DFT results

We ran PBEsol on BaAuN in C2/c and found that its average volume per atom is 22.2 Å³/atom. When Li2UF8 in I4/mmm is calculated with HSE06, the E_f is -3.23 eV atom⁻¹. When Ca4SbS2Cl in I4/mmm is calculated with PET-OMAD-S (machine-learned potential), the elastic constant C44 is 20.76 GPa, the Poisson's ratio (Hill) is 0.213, the longitudinal wave speed cL in a polycrystal is 4.968 km/s, the transverse sound velocity vt of the polycrystalline aggregate is 2.998 km/s and the Debye temperature from elastic constants is 337.0 K. When Co3Ni3Sn2 in R3m is calculated with PBEsol, the E_f is -0.02 eV atom⁻¹. When Hf2TaVSi4 in Pmm2 is calculated with PBEsol, the E_f is -0.39 eV atom⁻¹. When Ba5SrTi4O14 in Amm2 is calculated with r²SCAN, the calculated band gap is 2.31 eV. We ran HSE12s on SrZrSe3 in Pnma (uniaxial [001] strain of -1%) and found that its calculated smallest direct gap is 0.894 eV. When C5H13N3O3 in P-1 (+2% (001) biaxial strain) is calculated with rVV10, the average volume per atom is 9.0 Å³/atom. In the lab, unstrained C5H13N3O3 (P-1) shows a volume of 9.02 Å³/atom (120 K, diffraction). We ran PBEsol on ScSeF in C2/m and found that its directional harmonic mean hole mass ⟨1/mh*⟩⁻¹ is 0.716 mₑ. When CaMg6La in P-6m2 is calculated with PBEsol, the E_f is -0.06 eV atom⁻¹. When C2H6IN in Pbca is calculated with r²SCAN+D3(BJ)-ATM, the E_f is -0.08 eV atom⁻¹. When V2TaMn3 in P4/mmm is calculated with PBEsol, the average volume per atom is 12.3 Å³/atom. We ran AK13 on C12H10CuN12 in P-1 (+1.5% (001) biaxial strain) and found that its net magnetization is 0.03 μB/atom. We ran HSE06 on U3As4 in I-43d and found that its mean density of states in a window of roughly ±0.4 eV centred on EF is 0.375 states/eV per atom, its spin polarisation near the Fermi level is 83.02 % and its maximum local spin moment is 2.009 μ_B. Measurements on it find an ordered moment of 1.82 μB (for U, neutron diffraction). We ran Stillinger-Weber (force field) on Zn4S2SeTe in Pm and found that its shear modulus (VRH average) is 35.46 GPa, its Hill Young's modulus EH is 93.44 GPa, its Poisson's ratio (Hill) is 0.318, its longitudinal wave speed cL in a polycrystal is 5.242 km/s, its transverse sound velocity vt of the polycrystalline aggregate is 2.710 km/s and its Debye temperature from elastic constants is 318.2 K. When Be3N2 in P6_3/mmc is calculated with rSCAN, the directional harmonic mean hole mass ⟨1/mh*⟩⁻¹ is 0.787 mₑ.